| compound | space group | theory | result | observed |
|---|---|---|---|---|
| C15H17N5S2 | P-1 | HSE | calculated band gap 2.93 eV | - |
| chromium diselenide | R3m | r2SCAN+rVV10 | formation energy -0.54 eV per atom | - |
| C12H17N3O2 | P-1 | r2SCAN+rVV10 | electron mass (at 13° from b) 1.6 m_e; electron mass (at 5° from [111]) 5.7 m_e | - |
| Ni5CuGa3 | P6_3/mcm | r²SCAN | volume 11.6 Å³ per atom | - |
| Li5Ni4FeO10 | C2/m | r2SCAN+U | magnetisation 0.62 T | - |
| Mn7AuN2 | P4/mmm | r²SCAN | states at Fermi level with spin-orbit coupling 0.29 per eV per atom | - |
| β-silver(I) carbonate | - | r²SCAN | volume 12.8 Å³ per atom | Ag2CO3 (P21/m): volume 12.57 Å³/atom (diffraction) |
| CaRhAs | P213 | r²SCAN | absorption of a small sphere in water (400 to 700 nm) 20 μm²/μm³; absorption of a small sphere in water (700 to 1350 nm) 6.8 μm²/μm³ | - |